First-principles data

- tetragonal Al3P2Sb in I-4m2, #119, (001)-plane biaxial strain: +1%: r²SCAN unit-cell edge length a 4.075 angstrom, lattice parameter c 16.93 angstrom, crystallographic density Dx 3.127 g/cc, average nearest-neighbor distance 2.448 angstrom, distance from antimony to the closest atom in its first coordination shell 2.614 angstrom, maximum first-shell bond length around antimony 2.614 angstrom
- hexagonal PdAgO2 in P63/mmc, #194: LDA volume per atom 13 Å3/atom
- trigonal LaAlSi2 in P-3m1, #164: PBEsol electrical resistivity at 300 K 26 μΩ-cm
- rhombohedral Ta2V3Mo in R-3m, #166: r²SCAN volume per atom 15 Å3/atom
- monoclinic NbAl5 in Cm, #8: PBEsol volume per atom 16 Å3/atom
- AgCuAl2Se4 in I-42m: PET-OMat-S+D3(BJ) (machine-learned potential) B0 67 GPa
- Ca3Zn2Ga in P4/mmm, +0.5% biaxial strain in the (100) plane: PBEsol (remark: without LO-TO splitting) top zone-centre optical mode 177 cm⁻¹
- monoclinic ordered CuAlSe0.5S1.5 in C2, #5: SOGGA calculated minimum direct energy gap 1.514 eV
- monoclinic sodium orthotantalate (Na3TaO4) in C2/m, #12: B1WC calculated VBM–CBM gap 3.8 eV
- monoclinic Sn3S2Se4 in Cm, #8, (001)-plane biaxial strain: +1%: r²SCAN+D3(BJ) (remark: without LO-TO splitting) top zone-centre optical mode 305 cm⁻¹
- orthorhombic Cu2CdSiS4 in Pmn21, #31, -1.5% strain applied along the [010] axis: PBEsol volume per atom 19 Å3/atom [experiment: unstrained Cu2CdSiS4 (Pmn21): volume 19.24 Å³/atom (diffraction)]
- tetragonal palladium(II) sulfide (PdS) in P42/mmc, #131: PBEsol volume per atom 18 Å3/atom [experiment: PdS (P42/m): volume 17.07 Å³/atom (diffraction)]
- rhombohedral VSn in R-3m, #166: r²SCAN enthalpy of formation 0.3 eV per atom
- CdZn4Se5 in R3m, -1.5% biaxial strain in the (0001) plane: HSE06 volume per atom 24 Å3/atom
- orthorhombic CuIr3 in Cmmm, #65, +1.2% strain applied along the [100] axis: HSE06 (remark: without LO-TO splitting) top zone-centre optical mode 219 cm⁻¹
- rhombohedral Ba2LaTaO6 in R-3, #148, (10-10)-plane biaxial strain: -2.4%: PBEsol frequency of the lowest Γ-point optical mode (negative values denote imaginary frequencies) 78.18 cm⁻¹
- hexagonal Ba2AgCuAs2 in P-6m2, #187: HSE06 calculated VBM–CBM gap 0.6 eV
- Sn2Pb2S2TeSe in Pm, +2.4% uniaxial strain along [100]: HSE06 calculated VBM–CBM gap 0.9 eV
- anticotunnite lithia, ε_biax = +2.4% in the (001) plane, all other strains zero: r²SCAN frequency of the lowest Γ-point optical mode (negative values denote imaginary frequencies) 153.1 cm⁻¹, direction-averaged optical dielectric constant 2.878, directionally averaged long-wavelength refractive index 1.697 [experiment: unstrained Li2O (Fm-3m): electronic permittivity 2.68 (infrared reflectivity), refractive index 1.644 (at 589.3 nm, 293 K)]
- In2Ga3BP6 in Pmm2: r²SCAN (remark: without LO-TO splitting) top zone-centre optical mode 617 cm⁻¹
- trigonal ordered ZnS0.5Se0.5 in P3m1, #156, (0001)-plane biaxial strain: +0.5%: OFR2 strain-induced change in total energy 0.132 meV per atom, average in-plane normal stress (+ tensile, − compressive) 0.698 GPa
- trigonal BeZnS2 in P3m1, #156: PBEsol θD^el 466.5 K
- tetragonal CuZn3 in I4/mmm, #139: PBEsol electrical resistivity at 300 K 4 μΩ-cm
- chalcopyrite cadmium tin arsenide, (110)-plane biaxial strain: -0.8%: MACE-MPA-0+D3(BJ) (machine-learned potential) (remark: without LO-TO splitting) top zone-centre optical mode 223 cm⁻¹